First-principles data

Task: estimate the DFT (r2SCAN) result for La5Au (P4/mmm).
Answer: volume 33 Å³ per atom

Task: estimate the HISS result for Ba2Y2LiAg3 (I4mm) (-0.5% uniaxial strain along [001]).
Answer: calculated band gap 0.0 eV

Q: What does r2SCAN+SOC give for strontium digallide (P6/mmm) (on the lattice of LaGa2)?
A: The density of states within about 0.2 eV of the Fermi level is 0.467 states/eV per atom and the mean Fermi velocity is 4.981 10⁵ m/s.

Task: estimate the hybrid DFT (HSE06) result for Ca2PtAu (Amm2).
Answer: density of states within about 0.2 eV of the Fermi level 0.323 states/eV per atom and mean Fermi velocity 6.906 10⁵ m/s

Q: What does PET-OMat-S (machine-learned potential) give for MgNbPt2 (P4/mmm)?
A: The shear modulus (Hill average) is 85.14 GPa, the Young's modulus (Hill average) is 216.5 GPa, the elastic constant C11 is 290.4 GPa, the elastic constant C12 is 70.07 GPa, the elastic constant C13 is 118.7 GPa and the elastic constant C33 is 226.1 GPa.

Task: estimate the DFT (r2SCAN) result for B5As2Sb3 (Imm2).
Answer: lowest optical phonon at the zone centre (negative if imaginary) 107.1 cm⁻¹

Task: estimate the r2SCAN-L result for HfIrCoAl (F-43m).
Answer: volume 15 Å³ per atom

Task: estimate the mBEEF result for Pd4S (P-421c).
Answer: volume 15 Å³ per atom

Q: What does PET-OMAD-S (machine-learned potential) give for TaCuGe2 (P4/mmm)?
A: The lowest optical phonon at the zone centre (negative if imaginary) is 103.0 cm⁻¹.

Q: What does SG4 give for ordered Sn0.25Ge0.75Se0.5Te0.5 (Cm)?
A: The volume is 25 Å³ per atom.

Task: estimate the LDA+U result for cobalt phosphoselenide (P2_13) (remark: doubtful).
Answer: mean electronic relative permittivity 20.36 and long-wavelength refractive index (mean over directions) 4.512

Task: estimate the PET-OMat-S (machine-learned potential) result for CuAl3P2S2 (P-4m2).
Answer: elastic constant C44 51.04 GPa, Poisson's ratio (Hill average) 0.289, longitudinal speed of sound in a polycrystal 6.871 km/s, transverse speed of sound in a polycrystal 3.743 km/s and elastic Debye temperature 459.7 K

Q: What does hybrid DFT (HSE06) give for Ag2Zr2Zn (I4/mmm)?
A: The calculated band gap is 0.0 eV.

Task: estimate the PET-OMAD-S (machine-learned potential) result for CaAl2Se4 (I-42m).
Answer: lowest optical phonon at the zone centre (negative if imaginary) 32.59 cm⁻¹

Q: What does vdW-DF3-opt2 give for zinc-blende gallium(III) antimonide (F-43m) (at 3 GPa) (remark: without LO-TO splitting)?
A: The highest zone-center phonon is 231 cm⁻¹.
Experimentally, GaSb (zinc blende, F-43m) at ambient pressure has a highest zone-centre phonon of 225.6 cm⁻¹ (Raman scattering).

Task: estimate the DFT (PBEsol) result for ordered Sc0.8Ga0.2N (Immm).
Answer: bulk modulus 213 GPa

Q: What does PET-OMat-S (machine-learned potential) give for TaTi2CN2 (Cm)?
A: The lowest optical phonon at the zone centre (negative if imaginary) is 170.7 cm⁻¹.

Q: What does r2SCAN+SOC give for NbPd (P4/nmm)?
A: The volume is 17 Å³ per atom.

Task: estimate the DFT (r2SCAN) result for In4GeBi2S (I-42m).
Answer: lowest optical phonon at the zone centre (negative if imaginary) 32.81 cm⁻¹

Task: estimate the SG4 result for β-plumbic oxide (+1.5% biaxial strain in the (110) plane).
Answer: volume 15 Å³ per atom
In experiments on unstrained PbO2 (P42/mnm), the volume is 13.87 Å³/atom (diffraction).

Q: What does DFT (PBEsol) give for Tl4Bi (P-3m1)?
A: The lowest optical phonon at the zone centre (negative if imaginary) is 20.35 cm⁻¹.

Task: estimate the hybrid DFT (HSE06) result for CdIn2Te2Se2 (C2).
Answer: formation energy -0.6 eV per atom

Q: What does MACE-MPA-0 (machine-learned potential) give for ZnTiO3 (P-1)?
A: The formation energy is -2.5 eV per atom.
When ZnTiO3 (R-3) is measured, the formation enthalpy is -309.1 kcal/mol (298 K).

Task: estimate the DFT (r2SCAN) result for CdZrGeO5 (C2/c).
Answer: lowest optical phonon at the zone centre (negative if imaginary) -65.51 cm⁻¹